First-principles data

| formula | symmetry | case | method | remark | result | expt. |
|---|---|---|---|---|---|---|
| ordered GaP0.6Sb0.4 | R3m, rhombohedral | (11-20) biaxial strain, ε = +1% | DFT-PBEsol | - | strain-induced change in total energy 1.933 meV atom⁻¹; direction-averaged in-plane stress σ_ip (positive for tension) 1.369 GPa | - |
| FeNi2Te4 | C2/m | +3% biaxial strain in the (001) plane | CHGNet 0.3.0 (machine-learned potential) | - | strain-induced change in total energy 6.989 meV atom⁻¹; direction-averaged in-plane stress σ_ip (positive for tension) 1.699 GPa | - |
| ordered HgBr0.5I0.5 | P4_2cm, tetragonal | at the lattice parameters of Au2BrI | DFT (r2SCAN) | - | near-Fermi-level density of states (DOS, window half-width ≈ 0.2 eV) 0.898 states/eV per atom | - |
| Ba3HfO9TiZr | P3m1, trigonal | (0001) biaxial strain, ε = +2% | HSE06+BSE | - | ground-state direct-exciton binding energy 0.721 eV; refractive index at λ = 589 nm from the Bethe–Salpeter equation 2.239 | - |
| SO2 | Pmc21 | - | PET-MAD-S 1.6+D3(BJ) (machine-learned potential) | - | frequency of the lowest Γ-point optical mode (negative values denote imaginary frequencies) -70.44 cm^-1 | - |
| H6LuNaRu | F-43m, cubic | sheared by +6.75% between the [110] and [001] axes | HISS+SOC | - | calculated lowest direct band-gap energy E_dir 4.713 eV | - |
| In2SY2 | R-3m, rhombohedral | (0001) biaxial strain, ε = +2% | DFT (r2SCAN) | - | calculated band-gap energy 0.00 eV | - |
| Al2N7Sc2Y3 | R-3m, rhombohedral | - | PET-MAD-S 1.6 (machine-learned potential) | - | Voigt–Reuss–Hill shear modulus 112.7 GPa; Hill-averaged Young's modulus 279.4 GPa; C11 328.0 GPa; C12 120.8 GPa; C13 77.77 GPa; C33 402.3 GPa | - |
| MgV2O6 (magnesium metavanadate) | C2/m, monoclinic | (001) biaxial strain, ε = +1.6% | DFT-PBEsol | doubtful: this method may have relaxed the cell to another structure than the given one | static k value 12.5 | - |
| NiSi2 | Fm-3m | +1.2% biaxial strain in the (111) plane | DFT (LDA) | - | frequency of the lowest Γ-point optical mode (negative values denote imaginary frequencies) 298.2 cm^-1 | - |
| ordered Cd0.25Zn0.75S | P-4m2, tetragonal | at the lattice parameters of CdZn3Se4 | B3LYP | - | calculated band-gap energy 2.54 eV | Cd0.25Zn0.75S (alloy, P63mc): band gap = 3.2 eV (film, optical absorption) |
| AuLaO2 | R-3m, rhombohedral | (0001) biaxial strain, ε = +1.5% | DFT-PBEsol | - | strain-induced change in total energy 3.877 meV atom⁻¹; direction-averaged in-plane stress σ_ip (positive for tension) 2.323 GPa | - |
| ordered Ge0.5Si0.5C | P-6m2, hexagonal | uniaxial [11-20] strain of +1% | rev-vdW-DF2 | - | calculated lowest direct band-gap energy E_dir 1.581 eV | - |
| V2O5 (vanadium(V) oxide) | P-1, triclinic | +2% axial strain along [100] at fixed cross-section | rVV10 | - | strain-induced change in total energy 0.633 meV atom⁻¹; uniaxial tensile stress (negative in compression) 0.728 GPa | - |
| AuI2Tl | C2/m, monoclinic | - | DFT-PBEsol | - | transverse elastic wave velocity in the polycrystal 0.785 km s⁻¹; elastic-constant Debye temperature T_D 77.17 K | - |
| Mg4ZnO5 | I4/m | +1.5% biaxial strain in the (100) plane, other dimensions held | DD-PBE0 | - | calculated lowest direct band-gap energy E_dir 6.409 eV | - |